DFT results

crystal  space group  case  method  remark  result  experimental value
Fe4MgTi3  R-3m, rhombohedral  -  GGA-PBEsol  -  elastic constant C13 122.8 GPa; elastic constant C33 268.1 GPa; elastic constant C44 93.22 GPa; largest spin moment on one atom 0.579 μB; Poisson's ratio (Hill average) 0.294; longitudinal speed of sound in a polycrystal 6.638 km/s  -
Sb2S2Se  R-3m  -  rev-vdW-DF2  -  elastic constant C13 20.86 GPa; elastic constant C33 39.59 GPa; elastic constant C44 24.27 GPa; Poisson's ratio (Hill average) 0.237  -
Al6FeGa2  P-62m, hexagonal  -  GGA-PBEsol  -  elastic constant C13 60.69 GPa; elastic constant C33 114.8 GPa; elastic constant C44 44.59 GPa; largest spin moment on one atom 0.450 μB; Poisson's ratio (Hill average) 0.278; longitudinal speed of sound in a polycrystal 5.997 km/s  -
Ta2WAl  P4/mmm  -  LDA  -  elastic constant C13 162.7 GPa; elastic constant C33 323.2 GPa; elastic constant C44 109.9 GPa; Poisson's ratio (Hill average) 0.316; longitudinal speed of sound in a polycrystal 4.803 km/s; transverse speed of sound in a polycrystal 2.492 km/s  -
Co2Cr2GaIr2Si  P-4m2, tetragonal  -  r²SCAN  -  elastic constant C13 204.7 GPa; elastic constant C33 277.2 GPa; elastic constant C44 151.0 GPa; largest spin moment on one atom 2.569 μB; orbital moment of the most magnetic element 0.026 μB; Poisson's ratio (Hill average) 0.330  -
AuNi3  P6_3/mmc, hexagonal  on the lattice of Ni3In  r²SCAN  -  elastic constant C13 120.7 GPa; elastic constant C33 289.2 GPa; elastic constant C44 54.65 GPa; largest spin moment on one atom 0.722 μB; Poisson's ratio (Hill average) 0.371; longitudinal speed of sound in a polycrystal 4.260 km/s  -
CsK3S2  P-4m2, tetragonal  -  vdW-DF-C09  -  elastic constant C13 13.48 GPa; elastic constant C33 35.79 GPa; elastic constant C44 4.47 GPa; Poisson's ratio (Hill average) 0.351; longitudinal speed of sound in a polycrystal 3.513 km/s; transverse speed of sound in a polycrystal 1.681 km/s  -
Cs3NbO4  I-42m, tetragonal  -  GGA-PBEsol  -  elastic constant C13 25.20 GPa; elastic constant C33 36.53 GPa; elastic constant C44 8.21 GPa; Poisson's ratio (Hill average) 0.386; longitudinal speed of sound in a polycrystal 2.988 km/s; transverse speed of sound in a polycrystal 1.287 km/s  -
chalcopyrite CuGaS2  -  -  r²SCAN  -  elastic constant C13 71.28 GPa; elastic constant C33 119.7 GPa; elastic constant C44 52.59 GPa; Poisson's ratio (Hill average) 0.307; longitudinal speed of sound in a polycrystal 5.611 km/s; transverse speed of sound in a polycrystal 2.960 km/s  -
Al6As5Sb  P3m1, trigonal  -  GGA-PBEsol  -  elastic constant C13 35.90 GPa; elastic constant C33 134.3 GPa; elastic constant C44 32.56 GPa; Poisson's ratio (Hill average) 0.269; Vickers hardness (empirical estimate) 5.622 GPa; longitudinal speed of sound in a polycrystal 5.550 km/s  -
Pd2InTe  P-6m2  -  r²SCAN  -  elastic constant C13 91.55 GPa; elastic constant C33 140.2 GPa; elastic constant C44 52.39 GPa; Poisson's ratio (Hill average) 0.376; longitudinal speed of sound in a polycrystal 3.990 km/s; transverse speed of sound in a polycrystal 1.779 km/s  -
AlCo2Nb  P4/mmm, tetragonal  -  r²SCAN  -  elastic constant C13 152.6 GPa; elastic constant C33 329.9 GPa; elastic constant C44 122.9 GPa; Poisson's ratio (Hill average) 0.290; longitudinal speed of sound in a polycrystal 6.638 km/s; transverse speed of sound in a polycrystal 3.607 km/s  -
CrF6Sr  R-3m, rhombohedral  -  GGA-PBEsol  -  elastic constant C13 39.42 GPa; elastic constant C33 130.0 GPa; elastic constant C44 20.05 GPa; largest spin moment on one atom 1.698 μB; Poisson's ratio (Hill average) 0.356; longitudinal speed of sound in a polycrystal 4.650 km/s  -
Ba2Br6Sr  P-62m, hexagonal  -  vdW-DF3-opt2  -  elastic constant C13 23.95 GPa; elastic constant C33 46.45 GPa; elastic constant C44 19.19 GPa; Poisson's ratio (Hill average) 0.301; longitudinal speed of sound in a polycrystal 3.345 km/s; transverse speed of sound in a polycrystal 1.786 km/s  -
CoFe6  R-3m, rhombohedral  -  rVV10  -  elastic constant C13 110.3 GPa; elastic constant C33 326.7 GPa; elastic constant C44 80.50 GPa; largest spin moment on one atom 2.533 μB; magnetocrystalline anisotropy (positive for an easy axis) 0.002 meV/atom; magnetocrystalline anisotropy per volume (positive for an easy axis) 0.034 MJ/m³  -
O6SnSrTe  P312, trigonal  -  GGA-PBEsol  -  elastic constant C13 51.83 GPa; elastic constant C33 99.60 GPa; elastic constant C44 40.27 GPa; Poisson's ratio (Hill average) 0.293; longitudinal speed of sound in a polycrystal 5.357 km/s; transverse speed of sound in a polycrystal 2.897 km/s  -
AlPdSr2  R3m, rhombohedral  -  HSE  -  elastic constant C13 12.74 GPa; elastic constant C33 27.59 GPa; elastic constant C44 4.59 GPa; Poisson's ratio (Hill average) 0.392; longitudinal speed of sound in a polycrystal 2.834 km/s; transverse speed of sound in a polycrystal 1.195 km/s  -
AlInNa2Se4  I-4, tetragonal  -  GGA-PBEsol  -  elastic constant C13 25.09 GPa; elastic constant C33 21.65 GPa; elastic constant C44 14.36 GPa; Poisson's ratio (Hill average) 0.365; longitudinal speed of sound in a polycrystal 3.117 km/s; transverse speed of sound in a polycrystal 1.436 km/s  -
CoH6K2Zn  P-3m1, trigonal  -  GGA-PBEsol  -  elastic constant C13 2.08 GPa; elastic constant C33 175.3 GPa; elastic constant C44 10.79 GPa; largest spin moment on one atom 0.224 μB; Poisson's ratio (Hill average) 0.239; longitudinal speed of sound in a polycrystal 4.434 km/s  -
GeHfRu  P-6m2, hexagonal  -  HSE  -  elastic constant C13 86.36 GPa; elastic constant C33 297.0 GPa; elastic constant C44 58.39 GPa; Poisson's ratio (Hill average) 0.371; longitudinal speed of sound in a polycrystal 4.725 km/s; transverse speed of sound in a polycrystal 2.142 km/s  -
TeZn  P-3m1, trigonal  -  rev-vdW-DF2  -  elastic constant C13 6.42 GPa; elastic constant C33 31.17 GPa; elastic constant C44 5.96 GPa; Poisson's ratio (Hill average) 0.268  TeZn (F-43m): Poisson's ratio 0.3 (isotropic average of measured elastic constants)
Fe2NbO9Sr3  P-3m1, trigonal  -  GGA-PBEsol  -  elastic constant C13 82.39 GPa; elastic constant C33 284.0 GPa; elastic constant C44 88.89 GPa; Poisson's ratio (Hill average) 0.243; longitudinal speed of sound in a polycrystal 6.852 km/s; transverse speed of sound in a polycrystal 3.994 km/s  -
Al2As3Ga2Sb  P3m1, trigonal  -  r²SCAN  -  elastic constant C13 28.85 GPa; elastic constant C33 150.7 GPa; elastic constant C44 33.58 GPa; Poisson's ratio (Hill average) 0.246; Vickers hardness (empirical estimate) 6.273 GPa; longitudinal speed of sound in a polycrystal 5.169 km/s  -
LiMgBN2  I-4m2  -  HSE  -  elastic constant C13 67.14 GPa; elastic constant C33 184.1 GPa; elastic constant C44 12.96 GPa; Poisson's ratio (Hill average) 0.355; longitudinal speed of sound in a polycrystal 8.197 km/s; transverse speed of sound in a polycrystal 3.891 km/s  -
Ca4ClPS2  I4/mmm, tetragonal  -  r²SCAN  -  elastic constant C13 20.76 GPa; elastic constant C33 97.50 GPa; elastic constant C44 30.41 GPa; Poisson's ratio (Hill average) 0.215; longitudinal speed of sound in a polycrystal 6.365 km/s; transverse speed of sound in a polycrystal 3.836 km/s  -
RbSbTe2  R3m, rhombohedral  -  r²SCAN  -  elastic constant C13 17.99 GPa; elastic constant C33 49.24 GPa; elastic constant C44 16.81 GPa; Poisson's ratio (Hill average) 0.266; longitudinal speed of sound in a polycrystal 3.091 km/s; transverse speed of sound in a polycrystal 1.744 km/s  -
BaKSb  P-62m, hexagonal  -  GGA-PBEsol  -  elastic constant C13 15.00 GPa; elastic constant C33 45.31 GPa; elastic constant C44 15.01 GPa; Poisson's ratio (Hill average) 0.263; longitudinal speed of sound in a polycrystal 3.176 km/s; transverse speed of sound in a polycrystal 1.802 km/s  -
FePdAl2  P4/mmm  -  HSE12s  -  elastic constant C13 106.2 GPa; elastic constant C33 332.9 GPa; elastic constant C44 112.7 GPa; Poisson's ratio (Hill average) 0.253; longitudinal speed of sound in a polycrystal 6.745 km/s; transverse speed of sound in a polycrystal 3.880 km/s  -
AsBa4ITe2  I4/mmm, tetragonal  on the lattice of Ba4SbTe2I  GGA-PBEsol  -  elastic constant C13 8.32 GPa; elastic constant C33 53.24 GPa; elastic constant C44 10.68 GPa; Poisson's ratio (Hill average) 0.244; longitudinal speed of sound in a polycrystal 3.059 km/s; transverse speed of sound in a polycrystal 1.780 km/s  -
9R-ZnS  R3m  -  HSE  -  elastic constant C13 43.08 GPa; elastic constant C33 141.7 GPa; elastic constant C44 29.36 GPa; Poisson's ratio (Hill average) 0.301; longitudinal speed of sound in a polycrystal 5.455 km/s; transverse speed of sound in a polycrystal 2.909 km/s  ZnS (F-43m): Poisson's ratio 0.318 (isotropic average of measured elastic constants), transverse speed of sound 2.776 km/s (295 K, Voigt-Reuss-Hill average of measured elastic constants); ZnS (sphalerite, F-43m): longitudinal speed of sound 5.38 km/s
Ta2CrGe3C6  P3m1  on the lattice of Ta2TiGe3C6  GGA-PBEsol  -  elastic constant C13 70.72 GPa; elastic constant C33 309.6 GPa; elastic constant C44 54.06 GPa; largest spin moment on one atom 1.387 μB; Poisson's ratio (Hill average) 0.270; longitudinal speed of sound in a polycrystal 6.037 km/s  -
Mo3S3Se2Te  P3m1  -  GFN1-xTB (tight binding)  doubtful: it relaxed to a cell whose proportions differ from the given one's by over 8%  elastic constant C13 15.36 GPa; elastic constant C33 104.5 GPa; elastic constant C44 13.78 GPa; Poisson's ratio (Hill average) 0.250  -